Calculated properties

Task: estimate the r²SCAN+SOC result for rock-salt PuAs.
Answer: DOS within ~0.2 eV of E$_{F}$ 1.602 states/eV per atom, maximum spin magnetic moment on a single atom 4.781 Bohr magnetons and maximum absolute site-resolved orbital moment m$_{orb}$ 1.719 Bohr magnetons
In the lab, it shows an ordered moment of 0.67 μB (for Pu).

Task: estimate the MACE-MPA-0 (machine-learned potential) result for an ordered Ba$_{0.5}$Sr$_{0.5}$ZrO$_{3}$(100) slab (I-42m, no. 121) (d$_{slab}$ = 5.8 Å).
Answer: surface formation energy 0.8 J m⁻²

Task: estimate the BEEF-vdW result for a Pb dopant on a Sc site in AlB2-type ScB$_{2}$ (substitution level 1/8).
Answer: energy of substitution 6.1 eV

Task: estimate the LDA result for the (100) surface of K2CdSnS4 (C2) (17.7 Å film).
Answer: conduction band minimum below the vacuum level 4.0 eV

Task: estimate the HSE06 result for a neutral Cd vacancy (site 2 of 5) in Cd7HgS7Se (Cm) (32-atom cell) (remark: doubtful: the moment doesn't fit the electron count, so bands are partly filled on this k-mesh).
Answer: calculated largest gap near E$_{F}$ 1.422 eV, calculated HOMO-LUMO gap 0.000 eV, cell spin magnetic moment 1 Bohr magnetons and maximum spin magnetic moment on a single atom 0.333 Bohr magnetons

Task: estimate the PBEsol result for a V$_{2}$MoO$_{6}$(001) slab (P4$_{2}$/mnm, no. 136) (d$_{slab}$ = 8.2 Å).
Answer: DOS within ~0.2 eV of E$_{F}$ 0.549 states/eV per atom

Q: What does r²SCAN give for a neutral vacant Pt site (11-fold site) in Pt$_{4}$Sn (C2/c, no. 15) (Pt-rich environment, 30 atoms per supercell)?
A: The defect formation energy is 0.9 eV.

Q: What does LDA give for Se substituting for P (site 1 of 2) in In4P2AsSb (I-4) (1 in 10) (remark: doubtful: it includes the strain energy of another functional's geometry)?
A: The energy of substitution is -0.3 eV.

Q: What does PBEsol give for a Sc$_{5}$GeTe$_{4}$(100) slab (I4/m, no. 87) (d$_{slab}$ = 13.7 Å)?
A: The surface formation energy is 0.9 J m⁻².

Q: What does r²SCAN give for a Si dopant on a N site (site 2 of 2) in Y$_{5}$ScN$_{6}$ (C2/m, no. 12) (substitution level 1/24)?
A: The cell spin magnetic moment is 1 Bohr magnetons and the maximum spin magnetic moment on a single atom is 0.338 Bohr magnetons.

Q: What does HSE06 give for the (10-10) surface of Mg3Sc3Pd2Au (P-62m) (18.7 Å film)?
A: The electron work function is 3.4 eV.

Q: What does vdW-DF3-opt1 give for MoNi5 (F-43m)?
A: The DOS within ~0.4 eV of E$_{F}$ is 0.994 states/eV per atom.

Q: What does HISS+SOC give for the (110) surface of MgY2Au (P4/mmm) (10.4 Å film)?
A: The electron work function is 3.7 eV.

Task: estimate the rev-vdW-DF2 result for H substituting for N (site 2 of 4) in Ti7NbN8 (R-3m) (4.17% H).
Answer: DOS within ~0.4 eV of E$_{F}$ 0.424 states/eV per atom

Q: What does r²SCAN give for Zr$_{3}$CoNiSi$_{3}$ (Amm2, no. 38)?
A: The DOS within ~0.4 eV of E$_{F}$ is 0.656 states/eV per atom.

Task: estimate the LAK result for an Al$_{2}$CO(110) slab (I-42d, no. 122) (d$_{slab}$ = 9.4 Å) (remark: doubtful: it includes the strain energy of another functional's geometry).
Answer: surface formation energy 2.0 J m⁻²